DFT (PBE) predicts that ZrZn$_{3}$ [Fm$\bar{3}$m] (remark: without LO-TO splitting) has a highest zone-center phonon of 203 cm⁻¹.
DFT (PBE) gives Co3O4 [Fd-3m] (+3% biaxial strain in the (001) plane) (remark: doubtful; without LO-TO splitting) a highest zone-center phonon of 590 cm⁻¹. Experiment gives unstrained Co3O4 (spinel, Fd-3m) a highest zone-centre phonon of 691 cm⁻¹ (312 K, A1g, Raman-active modes only).
DFT (PBE) predicts that a sheet of InTe (+2% biaxial strain in its plane) (remark: without LO-TO splitting) has a highest zone-center phonon of 189 cm⁻¹.
PET-MAD-S 1.6 (machine-learned potential) predicts that CuAgB2H8 [P3m1] (remark: without LO-TO splitting) has a highest zone-center phonon of 2475 cm⁻¹.
DFT (r2SCAN) predicts that RhSn [P6$_{3}$/mmc] (remark: without LO-TO splitting) has a highest zone-center phonon of 206 cm⁻¹.
SevenNet-0 (machine-learned potential) gives CuSbS$_{2}$ [R$\bar{3}$m] (remark: without LO-TO splitting) a highest zone-center phonon of 249 cm⁻¹. In experiments on CuSbS2 (chalcostibite, Pnma), the highest zone-centre phonon is 335 cm⁻¹ (film, Raman).
DFT (LDA) predicts that MgTi [R$\bar{3}$m] (remark: without LO-TO splitting) has a highest zone-center phonon of 280 cm⁻¹.
DFT (r2SCAN) gives AsNbO4 [P-1] (remark: without LO-TO splitting) a highest zone-center phonon of 928 cm⁻¹.
MACE-MPA-0 (machine-learned potential) gives WP [P$\bar{6}$m2] (remark: without LO-TO splitting) a highest zone-center phonon of 314 cm⁻¹.
PET-OMAD-S (machine-learned potential) gives α-Ga (-1.5% biaxial strain in the (001) plane) (remark: without LO-TO splitting) a highest zone-center phonon of 243 cm⁻¹. When unstrained Ga (Cmce) is measured, the highest zone-centre phonon is 246 cm⁻¹ (Raman scattering).
PET-OMat-S (machine-learned potential) predicts that a two-dimensional (2D) nanosheet of SrPbPBr (on the lattice of SrPbPI) (remark: without LO-TO splitting) has a highest zone-center phonon of 256 cm⁻¹.
DFT (LDA) predicts that HgBr$_{2}$ [P4$_{2}$/nmc] (-1% biaxial strain in the (001) plane) (remark: without LO-TO splitting) has a highest zone-center phonon of 174 cm⁻¹.
SevenNet-0 (machine-learned potential) predicts that Ba3SrBi2O9 [P-3m1] (remark: without LO-TO splitting) has a highest zone-center phonon of 636 cm⁻¹.
MACE-MPA-0 (machine-learned potential) gives AgLi7O4 [P2/m] (remark: without LO-TO splitting) a highest zone-center phonon of 750 cm⁻¹.
DFT (PBEsol) gives SrSnO$_{3}$ [R$\bar{3}$] (on the lattice of CdSnO3) (remark: without LO-TO splitting) a highest zone-center phonon of 674 cm⁻¹.
PET-MAD-S 1.6 (machine-learned potential) gives SbGa$_{3}$AlP$_{5}$ [R3m] (remark: without LO-TO splitting) a highest zone-center phonon of 452 cm⁻¹.
DFT (PBEsol) predicts that BC$_{2}$N [P222$_{1}$] (+1% uniaxial strain along [001]) (remark: without LO-TO splitting) has a highest zone-center phonon of 1234 cm⁻¹.
DFT (r2SCAN) gives CuZnO2 [P3m1] (remark: without LO-TO splitting) a highest zone-center phonon of 487 cm⁻¹.
DFT (PBEsol) predicts that zincblende ZnS (remark: without LO-TO splitting) has a highest zone-center phonon of 280 cm⁻¹. Experimentally, it has a highest zone-centre phonon of 277.5 cm⁻¹ (16 K, Raman scattering).
DFT (PBE) predicts that TiPtSi [F$\bar{4}$3m] (remark: without LO-TO splitting) has a highest zone-center phonon of 282 cm⁻¹.
PET-OMat-S (machine-learned potential) predicts that WRuN$_{2}$ [P6$_{3}$/mmc] (remark: without LO-TO splitting) has a highest zone-center phonon of 595 cm⁻¹.
PET-OMat-S (machine-learned potential) gives YPt$_{3}$B [R$\bar{3}$m] (remark: without LO-TO splitting) a highest zone-center phonon of 431 cm⁻¹.
MACE-MPA-0 (machine-learned potential) gives Ca$_{4}$ZnO$_{5}$ [I4/mmm] (remark: without LO-TO splitting) a highest zone-center phonon of 589 cm⁻¹.
SevenNet-l3i5 (machine-learned potential) predicts that Hf3NbS8 [P-4m2] (remark: without LO-TO splitting) has a highest zone-center phonon of 376 cm⁻¹.